| Compound | Symmetry | System | Functional | Computed bandgap [eV] | measured |
|---|---|---|---|---|---|
| Ga2GeTe | I-42d | start: r²SCAN | GW (G0W0 from r2SCAN) | 1.1 | - |
| NiBi2O6 | P312 | - | r2SCAN+U | 0.3 | - |
| Hf2CuGe4 | Cmcm | - | LDA | 0.0 | - |
| Ni7Ge | Fm-3m | - | PBEsol | 0.0 | - |
| calciotantite (Ta4CaO11) | - | - | HSE06 | 5.2 | band gap 4.5 eV (optical transmission) |
| Al2GaTe3 | C2/m | - | HSE06 | 2.2 | - |
| Ag3SbS4 | Pmn2_1 | - | r2SCAN | 0.5 | - |
| Ge4SeS3 | P-1 | - | DD-r2SCANH with spin-orbit coupling | 1.7 | - |
| SiTe2 | I-42d | - | G0W0 with spin-orbit coupling | 1.4 | - |
| scheelite-type TcAgO4 | - | - | DD-r2SCANH with spin-orbit coupling | 3.2 | - |
| GaZn2CuTe4 | I-42m | - | DD-r2SCANH with spin-orbit coupling | 1.5 | - |
| BeGaAlTe4 | I-4 | - | HSE06 | 1.8 | - |
| Sn2Te3 | R-3m | - | HSE06 | 0.0 | - |
| BiScO4 | P21212 | - | G0W0 with spin-orbit coupling | 2.5 | - |
| CrGa2Te4 | P-3m1 | - | r2SCAN | 0.0 | - |
| InZnAsTe | R3m | - | HSE06 | 1.0 | - |
| AlCs3O3 | P2_1/c | - | r2SCAN0 | 4.9 | - |
| Rb2CdGeTe4 | I-42m | - | HSE06 | 1.4 | - |
| 2H-CoAgO2 | P6_3/mmc | - | HSE06 | 2.8 | - |
| Ra5Ta4O15 | P-3m1 | - | HSE06 | 4.7 | - |
| AlNaK2As2 | Ibam | - | DD-RSH-CAM with spin-orbit coupling | 2.3 | - |
| ordered Mg0.25Zn0.75S | P-43m | - | HSE06 | 3.6 | Mg0.25Zn0.75S (alloy, P63mc): band gap 3.95 eV (film, 300 K, optical transmission) |
| Ga2CuAsSe2 | I-4m2 | - | HSE06 | 0.9 | - |
| Ca14HgZnO16 | P4/mmm | - | HSE06 | 2.8 | - |
| rock-salt BaPo | - | - | HSE06 | 2.1 | - |
| HgCd3O4 | Pmn21 | - | HSE06 | 0.6 | - |
| NbSiO4 | Pmmn | - | G0W0 with spin-orbit coupling | 2.5 | - |
| Sc2Se3O9 | P6_3/m | - | r2SCAN+rVV10 | 4.5 | - |
| Ag4CdGe2S7 | Cc | - | HSE06 | 1.9 | - |
| K2NiF4-type Ca2SiO4 | - | - | r2SCAN0 | 7.3 | - |
| BeGeSbP | Cc | - | HSE06 | 0.8 | - |
| Pd4Zn | R-3m | - | r2SCAN | 0.0 | - |